## defect chalcopyrite mercury gallium sulfide (space group I-4), (001)-plane biaxial strain: +1.5%, cell clamped out of plane
GLLB-SC results
theoretical Eg (direct): 2.910 eV
expt.: unstrained HgGa2S4 (I-4): smallest direct gap 2.85 eV (single crystal, 300 K, approximate, onset of direct transitions, Schottky barrier photosensitivity spectrum)

## ZrO₂ (zirconium oxide) (space group P4₂/nmc), (001) biaxial strain, ε = -2%
PBE results
theoretical Eg (direct): 4.251 eV
expt.: ZrO2 (tetragonal, P42/nmc): smallest direct gap 5.87 eV (film, nanostructure, 5 nm layers in Al2O3 nanolaminate, Al2O3 absorption subtracted, optical transmission and reflection)

## alpha-sodium metaaluminate, uniaxial strain ε = -0.5% along [1-100]
PBE0@PBE results
theoretical Eg (direct): 7.189 eV

## Ga₅In₃S₂Se₆ (space group P3m1), (0001) biaxial strain, ε = -1%
HSE06@PBE results
theoretical Eg (direct): 1.710 eV

## Li₇O₆Ta (space group R3), (0001)-plane biaxial strain: +1.5%, cell clamped out of plane
HSE06@PBE results
theoretical Eg (direct): 6.470 eV

## Sr2AlTaO6 (space group P4/mmm)
HSE06@PBE results
theoretical Eg (direct): 3.547 eV

## BaO₆Pt₂Sr (space group P-6m2), under 5 GPa pressure
LAK results
theoretical Eg (direct): 2.499 eV

## AsBiMg₅P₂Zn (space group Amm2)
r²SCAN+D3(BJ) results
theoretical Eg (direct): 0.730 eV

## monoclinic aluminium niobate (space group C2/m), uniaxial strain ε = -1% along [001]
PBEsol results
theoretical Eg (direct): 3.846 eV

## Al₂CdHgIn₂O₈ (space group Pm), (001) biaxial strain, ε = -1.6%
AM05 results
theoretical Eg (direct): 0.547 eV

## PbBr₂ (lead dibromide), two-dimensional (2D) nanosheet
PBE results
theoretical Eg (direct): 3.151 eV

## LaScO₃ (lanthanum scandium oxide) (space group R-3c), under 2 GPa pressure
GW (G0W0 from PBE) results
theoretical Eg (direct): 6.152 eV
expt.: LaScO3 (Pnma) at ambient pressure: band gap 6.0 eV (onset of optical conductivity)

## AlBN₂ (space group P-6m2)
LDA results
theoretical Eg (direct): 2.302 eV

## Ba₂O₉PbTi₃ (space group P4/mmm)
B3LYP results
theoretical Eg (direct): 3.630 eV

## HfS₂Se₂Sn (space group P3m1)
HSE06@PBE results
theoretical Eg (direct): 2.039 eV

## Na3Y3Se5S (space group Cm), at 1 GPa
PBEsol results
theoretical Eg (direct): 2.221 eV